Calculated properties

## barium indium oxide Ba5In2O2 in C2/m, (010) slab
DFT-r2SCAN results
remark: on (010), N next to Ba, H to Ba and O
barrier to splitting adsorbed NH3 in r2SCAN: 0.62 eV
transition-state energy for splitting NH3 in r2SCAN: -0.03 eV

## KGd2CuSe4 in Cmcm
r²SCAN+rVV10 results
volume: 26 Å³ per atom

## zinc aluminum selenide Zn3Al2Se6 in C2
r²SCAN+rVV10, with faces that a learned potential relaxed and DFT didn't results
formation energy of a 5 nm particle, from slabs that a learned potential relaxed and DFT didn't: -0.768 eV per atom

## cesium cadmium telluride Cs3CdTe3 in P-1
r²SCAN+rVV10 results
formation energy: -1.1 eV per atom

## LuIr7 intermetallic in Fm-3m
r²SCAN, from the Fermi surface results
mean plasma frequency: 7.31 eV

## erbium manganese oxide ErMnO3 in Pnma
r²SCAN+U results
volume: 11 Å³ per atom
experiment: ErMnO3 (P63cm): volume = 12.32 Å³/atom (293 K, diffraction)

## rhombohedral FeLaO3(10-14) surface
r²SCAN+U results
adsorption energy of H on an anion: -0.75 eV

## Ni4InSb in P-6m2
DFT-r2SCAN results
density: 9.60 g/cm³
energy above competing phases: 105 meV/atom
cohesive energy: 3.99 eV/atom
states at Fermi level: 0.63 per eV per atom

## lanthanum copper silicide LaCu3Si2 in C2/m
DFT-r2SCAN results
bulk modulus: 113 GPa

## Ga2MgGeN4(210) surface in Pmn21
r²SCAN+rVV10 results
semilocal ionisation energy: 5.97 eV
semilocal electron affinity: 3.19 eV

## Tl2SiSe3 in P-1
the study of doping limits (r²SCAN+rVV10, against HSE06's band edges) results
p-type doping limit above the valence-band top: -0.26 eV

## barium strontium aluminum nitride Ba2SrAl3N5 in P-1, non-spin-polarized
DFT-r2SCAN results
density: 4.96 g/cm³
cohesive energy: 4.92 eV/atom

## Ca2La2MgTi3O12 in P1
DFT-r2SCAN results
bulk modulus: 159 GPa

## Cs2SiSe4 in C2/m
DFT-HSE06 results
computed least direct gap: 2.97 eV
computed band gap with spin-orbit coupling: 2.91 eV

## ordered In0.5Ga0.5Se0.5S0.5 in P-3m1
DFT-HSE06 results
band gap of a free layer in HSE06: 2.75 eV

## bismuth tin oxide Bi12SnO20 in I23, nickel at the bismuth position
the study of a defect (r²SCAN, against HSE06's band edges) results
defect's formation energy in mid-gap, under the growth that favours it: 1.53 eV